α-dicobalt silicide was studied in r2SCAN, for the best-conducting or the mean polarisation (remark: above a zero of ε1 at 1.27 eV that is too damped to count), where its ħω_p of the lowest plasmon (most conductive polarisation or polarisation average) equals 22.46 eV.
Within DFT-HSE06, chalcopyrite silver gallium telluride is found to have a mean atomic volume of 30.9 Å³ per atom. Experiment gives it a volume of 29.51 Å³/atom (diffraction).